Calculated properties

CuCa2O3 (Immm), (100) slab, film 4.8 angstroms in thickness by DFT (LDA) => mean density of states in a window of roughly ±0.2 eV centred on E_F 0.284 states/eV per atom
L12 Pd3Fe, (311) slab, film 3.5 angstroms in thickness by DFT-PBEsol => mean density of states in a window of roughly ±0.2 eV centred on E_F 0.862 states/eV per atom, DOS spin polarization near E_F -44.75 %, largest local spin magnetic moment μ_spin 3.379 μ_B
InAuMg (F-43m), (110) slab, film 6.8 angstroms in thickness by DFT-r2SCAN => mean density of states in a window of roughly ±0.2 eV centred on E_F 0.540 states/eV per atom
GaAu5Ba2 (I4mm), (100) slab, film 9.8 angstroms in thickness by DFT-HSE06 => mean density of states in a window of roughly ±0.2 eV centred on E_F 0.294 states/eV per atom
Sc2BaAs2 (I4/mmm), (100) slab, film 8.8 angstroms in thickness by vdW-DF3-opt1 => mean density of states in a window of roughly ±0.2 eV centred on E_F 1.232 states/eV per atom
Al3Fe4Mn (P4/mmm), (110) slab, film 4.0 angstroms in thickness by DFT-PBEsol => mean density of states in a window of roughly ±0.2 eV centred on E_F 0.903 states/eV per atom, DOS spin polarization near E_F -27.35 %, largest local spin magnetic moment μ_spin 3.324 μ_B
La4GeP2 (Cmcm), (110) surface, 8.1 Å film by DFT-r2SCAN => mean density of states in a window of roughly ±0.2 eV centred on E_F 0.793 states/eV per atom
Sn2AsTe (R3m), (11-20) slab, film 6.1 angstroms in thickness by DFT-HSE06 => mean density of states in a window of roughly ±0.2 eV centred on E_F 0.295 states/eV per atom
TaCaGe (P4/nmm), (101) slab, film 3.6 angstroms in thickness by AM05 => mean density of states in a window of roughly ±0.2 eV centred on E_F 0.784 states/eV per atom
NiCuSrP2 (I-4m2), (100) slab, film 12.0 angstroms in thickness by DFT-HSE06 => mean density of states in a window of roughly ±0.2 eV centred on E_F 0.280 states/eV per atom
Ag2RhSr4 (C2/m), (110) slab, film 13.2 angstroms in thickness by r²SCAN+rVV10 => mean density of states in a window of roughly ±0.2 eV centred on E_F 0.639 states/eV per atom
GaHf2N (P6_3/mmc) by r²SCAN+SOC => mean density of states in a window of roughly ±0.2 eV centred on E_F 0.284 states/eV per atom
Ir3RhCo4 (R3m) by DFT-PBEsol => mean density of states in a window of roughly ±0.2 eV centred on E_F 1.179 states/eV per atom, DOS spin polarization near E_F -32.19 %, largest local spin magnetic moment μ_spin 1.772 μ_B
WNbSSe3 (Pmn2_1), 2D sheet, 4-layer stack by DFT-r2SCAN => mean density of states in a window of roughly ±0.2 eV centred on E_F 0.409 states/eV per atom
GaIrYLa, (010)-oriented film, ≈10-Å-thick layer, indices in the ordered crystal's lattice basis by DFT-PBEsol => mean density of states in a window of roughly ±0.2 eV centred on E_F 0.828 states/eV per atom
Ga2Pd2ScY (P-3m1), (11-20) slab, film 6.6 angstroms in thickness by vdW-DF3-opt1 => mean density of states in a window of roughly ±0.2 eV centred on E_F 0.966 states/eV per atom
Fe2Co3Ni2 (C2/m), (100) surface, 3.8 Å film by DFT-HSE06 => mean density of states in a window of roughly ±0.2 eV centred on E_F 0.207 states/eV per atom, DOS spin polarization near E_F 8.66 %, largest local spin magnetic moment μ_spin 3.378 μ_B
Ba2CaIn2Sb4 (C2/m), (010) surface, 10.2 Å film by DFT-PBEsol (remark: doubtful) => mean density of states in a window of roughly ±0.2 eV centred on E_F 0.297 states/eV per atom
FeLaGe3 (I4mm) by DFT-PBEsol => mean density of states in a window of roughly ±0.2 eV centred on E_F 0.494 states/eV per atom
TiHfGe (P-62m) by DFT-PBEsol => mean density of states in a window of roughly ±0.2 eV centred on E_F 0.522 states/eV per atom, isotropic shear modulus μ (Hill approximation) 88.17 GPa, Young's modulus (Voigt–Reuss–Hill average) 220.4 GPa, C11 266.3 GPa, C12 80.50 GPa, C13 107.7 GPa
NdTiGe (P4/nmm) by HISS => mean density of states in a window of roughly ±0.2 eV centred on E_F 0.660 states/eV per atom, DOS spin polarization near E_F 78.98 %, largest local spin magnetic moment μ_spin 3.656 μ_B; vs experiment: ordered moment 2.48 μB (for Nd, at 2 K, by neutron diffraction, on a powder)
PdMnYSi2, (100)-oriented film, ~8 Å thick, outermost Mn replaced by Cu by DFT-PBEsol => mean density of states in a window of roughly ±0.2 eV centred on E_F 0.634 states/eV per atom, DOS spin polarization near E_F 1.14 %, largest local spin magnetic moment μ_spin 2.665 μ_B
HgCs2Br (Cmcm) by r²SCAN+SOC => mean density of states in a window of roughly ±0.2 eV centred on E_F 0.491 states/eV per atom
WMoIrAg, (001) film, about 10 Å thick (on the ordered crystal's own axes), with Ta for the outermost Mo by DFT (LDA) => mean density of states in a window of roughly ±0.2 eV centred on E_F 0.684 states/eV per atom